Within PBE0-1/3, Pb substituting for Sn (site 1 of 7) in Sn7Ge6Si3 (space group Pm) (1 in 14) (remark: doubtful: the cell isn't fully relaxed) is found to have a computed widest gap near the Fermi level of 0.725 eV and a computed gap between filled and empty levels of 0.725 eV. Within optB88-vdW, MoPt3 (space group P4/mmm) is found to have a density of states within about 0.4 eV of the Fermi level of 0.827 states/eV per atom. BaUTe<sub>4</sub>(100) (space group C2/m, #12) (12.3 Å thick) was studied in PBEsol, where its computed band gap equals 0.00 eV. Within r2SCAN, a neutral Pt-on-Rh antisite defect in PtRh<sub>2</sub>S<sub>4</sub> (space group I4<sub>1</sub>/amd, #141) (pure-element reservoirs, 28-atom supercell) is found to have a defect formation energy of 0.39 eV. Within HSE06, a Nb-for-Mo substitution in VMo<sub>2</sub>CrN<sub>4</sub> (space group P-6m2, #187) (1 in every 8 substituted) is found to have a substitution energy of -1.28 eV. Within r2SCAN, a La-for-Sc substitution in Sc<sub>3</sub>RhGa<sub>3</sub>Si<sub>2</sub> (space group P31m, #157) (1 in every 9 substituted) is found to have a density of states within about 0.4 eV of the Fermi level of 0.313 states/eV per atom. Rh<sub>2</sub>CoAl<sub>3</sub> (space group P4/mmm, #123) was studied in r2SCAN, where its volume equals 12.6 Å³/atom. Within r2SCAN, a slab cut parallel to the (100) plane of Sc<sub>4</sub>TiAs<sub>5</sub> (~8 Å thick ({310} of the parent cubic lattice), outermost Sc replaced by Hf) is found to have a density of states within about 0.2 eV of the Fermi level of 0.501 states/eV per atom. ZrGeSSe<sub>3</sub> (space group Cmc2<sub>1</sub>, #36) was studied in PET-OMat-S+D3(BJ) (machine-learned potential), where its volume equals 23.1 Å³/atom. Within LDA, MgNi<sub>2</sub>Al(110) (space group Fm-3m, #225) (8.3 Å thick) is found to have a density of states within about 0.2 eV of the Fermi level of 0.474 states/eV per atom. Within HSE06, TlAsF6 (space group R-3) is found to have a lattice constant a of 7.668 Å, a lattice constant c of 7.771 Å, a density of 4.951 g/cm³, a mean distance to the nearest neighbour of 1.907 Å and a shortest distance between two atoms of 1.743 Å. Measurements on it find a = 7.508, c = 7.674 Å (single crystal, 200 K, single-crystal X-ray diffraction). Within HSE12, Rb<sub>2</sub>Ag<sub>4</sub>S<sub>3</sub> (space group C2/m, #12) is found to have a computed widest gap near the Fermi level of 1.276 eV and a computed gap between filled and empty levels of 1.276 eV. A Pd-for-Ni substitution (site 1 of 5) in TaNi<sub>14</sub>Ga (space group P4/mmm, #123) (1 in every 28 substituted) was studied in r²SCAN+rVV10 (remark: doubtful: it includes the strain energy of another functional's geometry), where its substitution energy equals 0.31 eV. Within SCAN+rVV10, a Mo-for-Rh substitution (4-fold site) in MnRh<sub>5</sub>Se<sub>8</sub> (space group I-4m2, #119) (1 in every 10 substituted) (remark: doubtful) is found to have a density of states within about 0.4 eV of the Fermi level of 0.451 states/eV per atom, a spin polarisation near the Fermi level of -0.89 %, a net spin moment of the cell of 8.55 μB and a largest spin moment on one atom of 3.970 μB. Within r2SCAN, Ta<sub>3</sub>W<sub>2</sub>Mo<sub>3</sub>(010) (space group Immm, #71) (9.0 Å thick) is found to have a surface energy of 3.08 J/m2. Ca4AsP7 (space group Cm) was studied in r2SCAN, where its density of states within about 0.4 eV of the Fermi level equals 0.175 states/eV per atom.